At the r²SCAN level, MnCu2SiS4 [Pmn21] shows a net spin moment of 0.62 μ_B/atom.

At the HSE06+D3(BJ) level, LiSi [No. 156] shows a density of states within about 0.2 eV of the Fermi energy of 0.067 states/eV per atom.

According to r²SCAN, BaBiSb₂ [No. 12] has an average volume per atom of 37.5 Å³ per atom.

According to HSE, GeNi₄Y [No. 65] has a density of states within about 0.2 eV of the Fermi energy of 0.425 states/eV per atom, a Hill shear modulus of 67.31 GPa, a Young's modulus E in the Hill approximation of 176.2 GPa, a Voigt-Reuss-Hill Poisson ratio ν_VRH of 0.309, a polycrystalline P-wave velocity of 5.530 km/s and a vt (polycrystal) of 2.906 km/s.

According to PET-OMAD-S (machine-learned potential), Al₂CTe [No. 115] has a c44 of 53.51 GPa, a Voigt-Reuss-Hill Poisson ratio ν_VRH of 0.280, a polycrystalline P-wave velocity of 5.972 km/s, a vt (polycrystal) of 3.299 km/s and a Debye temperature (elastic) of 412.0 K.

At the GW (G0W0@r²SCAN) level, Hg₂PbTe₄Zn [No. 25] shows a computed Eg of 0.87 eV.

At the PET-OMAD-S+D3(BJ) (machine-learned potential) level, MgSc₂Se₄ [No. 166] shows an average volume per atom of 25.5 Å³ per atom.

According to HSEsol, Co₃CuNb₂ [No. 166] has a computed Eg of 0.00 eV.

According to PET-OMat-S (machine-learned potential), AlCoGe [No. 129] ((110) biaxial strain, ε = +1%) has a lowest optical phonon frequency at Γ (imaginary shown as negative) of 133.6 cm-1.

According to MACE-MPA-0 (machine-learned potential), AlBGaP₃ [No. 44] has an E_form of -0.27 eV/atom.

As measured, LiPS4Zn (I-4) has a band gap of 3.38 eV (powder, optical gap). At the r²SCAN0 level, LiPS₄Zn [No. 82] shows a computed Eg of 4.81 eV.

At the r²SCAN level, Ta₄TiW₅ [No. 123] (remark: without LO-TO splitting) shows an ω_max(Γ) of 274 cm-1.